Computed values

Formula	Space group	System	Method	Remark	Result	experimental value
FeB-type lanthanum monosilicide	-	-	r2SCAN	-	formation energy -0.8 eV/atom	formation enthalpy -130 kJ/mol (298 K)
Ga5AlP5As	Cm	at 0.5 GPa	LDA	-	longest distance from As to its first shell of neighbours 2.431 Å; change in volume -0.605 %	-
H2CdO2	-	isolated sheet, biaxial strain ε_∥ = -2%	PBEsol+SOC	-	electron affinity 2.0 eV	-
ThCr2Si2-type BaCo2As2	I4/mmm	-	LDA	-	magnetic moment 0.2 μB/atom	-
GeBiInS4	-	sheet	PBE	-	hole mass (harmonic mean over directions) 0.762 m_e	-
NaCl-type calcium selenide	-	-	GW (G0W0@PBE)	-	computed band gap 3.9 eV	band gap 3.85 eV (NaCl structure, 2 K, indirect, X-Gamma)
GeSi3O8	No. 65	+3% (001) biaxial strain	GW (G0W0@PBE)	-	computed band gap 6.2 eV	-
NbTi4N5	No. 12	+2.25% biaxial strain parallel to (100), zero out-of-plane strain	PET-OMAD-S (machine-learned potential)	-	energy relative to the unstrained cell 17.55 meV/atom; mean in-plane stress, positive in tension 12.46 GPa	-
SnSi5C6	P3m1	-	PET-OMat-S (machine-learned potential)	-	shear modulus (Hill average) 158.9 GPa; Young's modulus (Hill average) 369.9 GPa; elastic constant C11 402.8 GPa; elastic constant C12 88.42 GPa; elastic constant C13 45.93 GPa; elastic constant C33 485.6 GPa	-
SnGe2O6	C222	-	LDA	-	formation energy -1.7 eV/atom	-
NbN	P63mc	-	PBE	-	density of states within about 0.2 eV of the Fermi level 0.305 states/eV per atom; mean Fermi velocity 3.350 10⁵ m/s	-
germanium disulfide (GeS2)	-	isolated sheet, uniaxial ΔL/L_0 = +1.5% along the in-plane direction orthogonal to a shortest lattice vector	PBEsol	-	electron affinity 4.3 eV	-
Bi2In3Ag3	No. 6	-1% (001) biaxial strain	r2SCAN	-	volume 25 Å³/atom	-
Ca2OCl2	No. 65	-	HSE06@PBE	-	computed smallest direct gap 5.723 eV	-
Zr2P2ClBr	-	isolated sheet, biaxial strain ε_∥ = +1%	AM05	-	energy relative to the unstrained cell 0.869 meV/atom; mean in-plane stress, positive in tension 0.656 N/m	-
double perovskite BiYBa2O6	-	-	PET-OMAD-S (machine-learned potential)	-	lowest optical phonon at the zone centre (negative if imaginary) -114.3 cm⁻¹	-
indium monoselenide (InSe)	No. 160	-0.75% (0001) biaxial strain	CHGNet 0.3.0+D3(BJ) (machine-learned potential)	-	energy relative to the unstrained cell 0.339 meV/atom; mean in-plane stress, positive in tension -0.241 GPa	-
aluminum nitride (AlN)	No. 205	-	PBEsol	doubtful: it includes the strain energy of another functional's geometry	energy relative to the wurtzite structure 398.8 meV/atom	-
hcp Sc	P63/mmc	-	PBEsol	-	density 3.155 g/cm³; mean distance to the nearest neighbour 3.168 Å; lattice constant a 3.279 Å; lattice constant c 5.080 Å; mean distance from the Sc site to its 12 nearest neighbours 3.224 Å	density 3 g/cm³ (298 K), a = 3.309, c = 5.256 Å (hcp)
Si5Ge3Sn2	No. 160	+1.5% (0001) biaxial strain	r2SCAN+rVV10	-	density of states within about 0.2 eV of the Fermi level 0.032 states/eV per atom	-
lanthanum oxychloride (LaOCl)	No. 129	-	PBEsol	-	static dielectric constant 15	LaOCl (P4/nmm): static permittivity 10.8 (nanostructure, along c)
MnWB8	No. 10	-	SevenNet-l3i5 (machine-learned potential)	-	shear modulus (Hill average) 128.0 GPa; Young's modulus (Hill average) 326.9 GPa	-
Ga2TeSe	No. 187	-	PBE+D3(BJ)	-	shear modulus (Hill average) 17.74 GPa; Young's modulus (Hill average) 44.41 GPa; elastic constant C11 79.11 GPa; elastic constant C12 21.73 GPa; elastic constant C13 12.58 GPa; elastic constant C33 36.99 GPa	-
Al4TeSeS2	P3m1	+0.5% biaxial strain in the (0001) plane	GW (G0W0@PBE)	-	computed band gap 1.4 eV	-
CoAg6O4	No. 186	-	PBE+U	-	largest spin moment on one atom 2.600 μB	-
B1 hafnium nitride	-	-3% (001) biaxial strain	r2SCAN	-	density of states within about 0.2 eV of the Fermi level 0.278 states/eV per atom; mean Fermi velocity 11.42 10⁵ m/s; mean in-plane stress, positive in tension -25.81 GPa	-
hexagonal molybdenum phosphide	-	-	PBE	-	density of states within about 0.2 eV of the Fermi level 0.405 states/eV per atom; mean Fermi velocity 6.012 10⁵ m/s	-
MoHf	No. 221	-	PBEsol	without LO-TO splitting	highest zone-center phonon 179 cm-1	-
ReMoS4	No. 187	-	PBE+D3(BJ)	-	volume 17 Å³/atom	-
KCsO	No. 216	+0.8% (111) biaxial strain	PBE	-	energy relative to the unstrained cell -0.155 meV/atom; mean in-plane stress, positive in tension -0.109 GPa	-
Cd3ZnS2Se2	Pm	-	SevenNet-0 (machine-learned potential)	-	volume 26 Å³/atom	-
maricite NaMnPO4	Pnma	-1% biaxial strain in the (100) plane	PBEsol	not the ground state	magnetic moment 0.7 μB/atom	-